How well do first-principles methods describe C4H8Cl2O2Sn (P21/c)?

Volume
- expt.: 12.81 Å³/atom (298 K, diffraction)
- calculated, r²SCAN+rVV10: 11.9 Å³/atom